r2SCAN linear response, mean field run on Nd2CrO4 (space group I4/mmm) finished: molecular-field Néel point from a linear-response calculation = 448 K
r2SCAN+U run on ZnFe5O8 (space group Pmma) finished: density ρ = 5.16 g/cc, energy above the convex hull of competing phases = 8 meV per atom
r2SCAN+U run on CoCrO4 (space group Cmcm) finished: enthalpy of formation = -1.59 eV/atom
DFT-r2SCAN run on PbReO3 (space group Imma) finished: density ρ = 11.50 g/cc, energy above the convex hull of competing phases = 107 meV per atom, cohesive energy per atom = 5.16 eV/atom
DFT-HSE06 run on CdSc2HfO6 (space group R3) finished: calculated minimum direct band gap = 5.26 eV
DFT-HSE06 run on BaAu2Te2 (space group Pnma) finished: calculated minimum direct band gap = 0.88 eV
DFT-r2SCAN run on Th3SiC (space group Cmcm) finished: magnetic moment per atom = 0.00 μB/atom
DFT-r2SCAN run on SrPt2Ge2 (space group P4/nmm) finished: density ρ = 10.51 g/cc, energy above the convex hull of competing phases = 9 meV per atom, cohesive energy per atom = 5.03 eV/atom, total DOS at the Fermi energy = 0.42 per eV per atom
r2SCAN+U run on Fe2ClF5 (space group C2) finished: density ρ = 3.73 g/cc, energy above the convex hull of competing phases = 72 meV per atom
r2SCAN+D4 run on PrOI (space group P4/nmm) (remark: 4f levels left out) finished: exfoliation energy = 11.7 meV/Å^2, single-layer E_vac − E_VBM (E_vac − EF for a metal) = 6.86 eV, calculated offset of the lowest direct gap above the band gap Eg in a free-standing single layer = 0.36 eV, calculated ΔEg (free-standing 1L − bulk) = 0.16 eV, vacuum level offset ΔE_vac between the two sides of an isolated layer = 0.00 eV
DFT-HSE06 run on FeSbTe (space group P21/c) finished: calculated minimum direct band gap = 1.30 eV
DFT-r2SCAN run on LiNi2H3 (space group C2/c) finished: density ρ = 5.52 g/cc, cohesive energy per atom = 3.16 eV/atom, total DOS at the Fermi energy = 0.208 per eV per atom
DFT-PBEsol run on Cu3Ti3S8 (space group R-3m) finished: enthalpy of formation = -0.96 eV/atom
DFT-r2SCAN run on Ca6NiZnSn (space group Immm), non-spin-polarized finished: volume = 29.4 A^3/atom
DFT-PBE run on PbSeO3 (space group Pnma) finished: density ρ = 6.62 g/cc, energy above the convex hull of competing phases = 13 meV per atom, cohesive energy per atom = 4.01 eV/atom [expt.: PbSeO3 (monoclinic, P21/m): density 7 g/cm³ (298 K)]
DFT-PBE run on CrMo2O6 (space group P21/c) finished: density ρ = 5.79 g/cc, cohesive energy per atom = 5.87 eV/atom, total DOS at the Fermi energy = 0.29 per eV per atom
r2SCANh run on ferroelastic Pb3(PO4)2 finished: volume = 14.3 A^3/atom [expt.: volume 13.93 Å³/atom (diffraction)]
DFT-PBEsol run on Rb4Au5 (space group R-3m) finished: volume = 31.6 A^3/atom
r2SCAN+U run on Mn2VO5 (space group C2/c) finished: largest atom-resolved magnetic moment = 4.11 Bohr magnetons, Js = 0.00 T, magnetic energy difference ΔE = E_other − EFM (lowest-energy other order) = -12 meV per magnetic atom
DFT-r2SCAN run on CaGeSi (space group P3m1) finished: calculated band gap = 0.00 eV
DD-r2SCANH with spin-orbit coupling run on Rh2O3(II) finished: calculated band gap = 1.67 eV [expt.: Rh2O3 (I, R-3c): band gap 1.4 eV]
r2SCAN+rVV10 run on Cs3FeO3 (space group P63/m) finished: volume = 26.1 A^3/atom
r2SCAN+rVV10 run on ThI3Cl (space group P21/c) finished: magnetic moment per atom = 0.00 μB/atom
DFT-r2SCAN run on CoInCrS4 (space group Imma) finished: largest atom-resolved magnetic moment = 2.72 Bohr magnetons, Js = 0.00 T, magnetic energy difference ΔE = E_other − EFM (lowest-energy other order) = -44 meV per magnetic atom
DFT-PBE run on AgCuF8 (space group C2/m) finished: magnetic moment per atom = 0.04 μB/atom
DFT-r2SCAN run on Li4InSbO6 (space group C2) finished: enthalpy of formation = -2.00 eV/atom
DFT-r2SCAN run on Cu2GeS3 (space group P31) finished: enthalpy of formation = -0.41 eV/atom [expt.: Cu2GeS3 (Cc): formation enthalpy -226 kJ/mol (298 K, EMF)]
DFT-PBE run on γ-MnO(OH) (space group P21/c) finished: enthalpy of formation = -1.41 eV/atom [expt.: formation enthalpy -577 kJ/mol (monoclinic, 298 K)]
r2SCAN+rVV10 with independent particles and HSE06's gap, at 589 nm run on NaAs2F7 (space group Imm2), gap: HSE06, wavelength: 589, thickness: 500 finished: n at 589 nm (for ħω < direct Eg) = 1.61, Δn at 589 nm (for hν < direct Eg) = 0.151
DFT-r2SCAN run on Be4UN4 (space group P-3m1) finished: density ρ = 7.13 g/cc, energy above the convex hull of competing phases = 328 meV per atom, cohesive energy per atom = 5.42 eV/atom, total DOS at the Fermi energy = 0.23 per eV per atom
DFT-r2SCAN run on α-Cs3Sb2Cl9 (space group P-3m1) finished: volume = 33.8 A^3/atom [expt.: Cs3Sb2Cl9 (P321): volume 33.68 Å³/atom (diffraction)]
DFT-r2SCAN run on CsK2RuO4 (space group P-1) finished: density ρ = 4.15 g/cc, cohesive energy per atom = 3.98 eV/atom